At the r2SCAN+D3(BJ) level, elemental fluorine (space group Cmce) (remark: doubtful) shows an effective mass of electrons of 2.85 m_e. At the r2SCAN meta-GGA level, Sr6TaO8 (space group Fm-3m) (-3% biaxial strain parallel to (001), zero out-of-plane strain) shows a mean nearest-neighbor separation of 2.268 Å, a shortest bond length from O to its first coordination sphere of 2.020 Å and a maximum first-shell O–neighbour separation r_max of 2.550 Å. At the r2SCAN meta-GGA level, NbRhCo4 (space group F-43m) (spin-parallel state) shows a magnetization M of 1.18 μB per atom. At the PET-OMat-S (machine-learned potential) level, TiWAl10 (space group P312) shows a mean atomic volume of 15.8 A^3/atom. According to TPSS, SrBiSeS (space group R3m) has a near-Fermi-level density of states (DOS, window half-width ≈ 0.2 eV) of 0.515 states/eV per atom and a Fermi-surface average of v_F of 4.115 10⁵ m/s. According to RS-DDH, lanthanum yttriate (space group P-6m2) ((0001)-plane biaxial strain: +0.8%) has a calculated lowest direct bandgap of 4.432 eV. At the mBJ level, CsKNa2Mg4P4 (space group I4mm) shows a calculated energy gap of 2.66 eV. At the LMBJ level, NaBa2Sr2B3N6 (space group Fmmm) shows a m_h* (harmonic average over directions) of 0.911 m_e. According to r2SCAN meta-GGA, ZnIn4P4Se (space group R3m) ((0001)-plane biaxial strain: +1.6%) has a calculated energy gap of 0.92 eV. At the r2SCAN+D3(BJ) level, Hf2TeOH2Br2 (space group Pm) shows an absorption edge at α = 10 μm⁻¹ of 2.279 eV, an optical reflectivity at a wavelength of 589 nm of 24.32 %, an index of refraction at 589 nm of 2.928, an optical extinction coefficient at a wavelength of 589 nm of 0.215, an index of refraction at 193 nm of 2.079 and an optical extinction coefficient at a wavelength of 193 nm of 1.708. According to PET-MAD-S 1.6 (machine-learned potential), Mg3AlSn4 (space group Pmmm) has a mean atomic volume of 22.8 A^3/atom. According to PET-OMAD-S (machine-learned potential), In2Al4As5Sb (space group P3m1) has a Hill-averaged shear modulus G_H of 28.77 GPa, a Hill-averaged Young's modulus of 74.22 GPa, a single-crystal elastic constant C11 of 102.6 GPa, a single-crystal elastic constant C12 of 39.28 GPa, a single-crystal elastic constant C13 of 33.27 GPa and a single-crystal elastic constant C33 of 112.9 GPa. According to r2SCAN+rVV10, CrTe5 (space group Cmcm) has a near-Fermi-level density of states (DOS, window half-width ≈ 0.4 eV) of 0.414 states/eV per atom, a spin polarisation in the vicinity of the Fermi level of 63.79 % and a largest on-site spin moment of 3.086 μ_B. According to DFT (PBEsol), La2FeSn (space group Pnma) has a mass per unit volume of 7.083 g/cm³, a mean nearest-neighbor separation of 2.669 Å, a lattice parameter a of 8.633 Å, a cell length b of 4.069 Å, a c lattice constant of 12.08 Å and a ⟨d⟩ from the Fe site to its 9 NNs of 2.806 Å. According to HSE06+D3(BJ), Sn3S3Se2Te (space group P3m1) (+1.6% biaxial strain in the (0001) plane, other dimensions held) (remark: doubtful: the average over energy may be far from the value at the Fermi level itself, and can even change the other way) has a near-Fermi-level density of states (DOS, window half-width ≈ 0.2 eV) of 0.078 states/eV per atom. At the r2SCAN+D3(BJ) level, HfP2O6F2 (space group P-3m1) shows a mass per unit volume of 4.270 g/cm³, a mean nearest-neighbor separation of 1.560 Å, a lattice parameter a of 5.410 Å, a c lattice constant of 5.744 Å and a ⟨d⟩ from the Hf site to its 6 NNs of 2.040 Å. According to HSE06 hybrid DFT, Sr2MgH6 (space group P-3m1) (uniaxial [11-20] strain of +1%) (remark: doubtful) has a m_h* (harmonic average over directions) of 0.522 m_e. According to r2SCAN meta-GGA, CaMo2O4 (space group I41/amd) has a mean atomic volume of 12.1 A^3/atom. At the mBEEF level, C4H12Br4FeAs (space group F-43m) shows a m_h* (harmonic average over directions) of 1.465 m_e and a largest on-site spin moment of 3.864 μ_B. Experiment gives unstrained Nb3Au2 (I4/mmm) a = 3.38, c = 15.18 Å (diffraction). At the r2SCAN meta-GGA level, Nb3Au2 (space group I4/mmm) (+0.5% biaxial strain in the (001) plane) shows a lattice parameter a of 3.417 Å, a c lattice constant of 15.21 Å, a mass per unit volume of 12.58 g/cm³, a mean nearest-neighbor separation of 2.849 Å, a shortest bond length from Au to its first coordination sphere of 2.847 Å and a maximum first-shell Au–neighbour separation r_max of 3.417 Å. According to DFT (PBEsol), CrMo2Si2C5 (space group P3m1) has a calculated energy gap of 0.00 eV. According to r2SCAN meta-GGA, GaAl2Bi3 (space group P3m1) has a single-crystal elastic constant C44 of 19.62 GPa, a Poisson's ratio (Voigt–Reuss–Hill average) of 0.267, a polycrystalline longitudinal sound velocity of 3.438 km/s, a transverse acoustic velocity v_T in polycrystalline form of 1.939 km/s and a θ_D from elastic constants of 201.9 K. According to SevenNet-0 (machine-learned potential), Ca6In2O (space group Fm-3m) has a mean atomic volume of 28.5 A^3/atom. According to r2SCAN meta-GGA, Ti2NbTe4 (space group C2/m) ((001)-plane biaxial strain: +0.75%) has a magnetization M of 0.33 μB per atom.